Simulation summary

We ran hybrid DFT (HSE06) on Zn2HgS2Te (I-4m2, #119) and found that its calculated Eg is 1.34 eV.
When FeGa3 (P42/mnm, #136) (uniaxial ε_[100] = +1.5%, ε⊥ = 0) is calculated with DFT (r2SCAN), the calculated Eg is 0.61 eV.
When CrIrTe (Cmcm, #63) is calculated with HSE06+D3(BJ), the calculated Eg is 0.00 eV.
When Ta2TiSiC4 (P3m1, #156) (ordered P3m1 structure with 30% unlike-atom pairs) is calculated with PBEsol+DMFT, the calculated Eg is 0.00 eV.
We ran RS-DDH on YbIn2O4 (C2/m, #12) (remark: 4f levels left out) and found that its calculated Eg is 2.16 eV.
We ran hybrid DFT (HSE06) on Sr3MnO (Pm-3m) and found that its calculated Eg is 0.00 eV.
When CdZn3O4 (P-4m2, #115) is calculated with PBE0, the calculated Eg is 2.49 eV. In experiments on CdZn3O4 (alloy, P63mc), the band gap is 2.46 eV (film, near-band-edge luminescence).
When SnY4S7 (P-3m1, #164) (external pressure of 1.5 GPa) is calculated with DFT (LDA), the calculated Eg is 1.30 eV.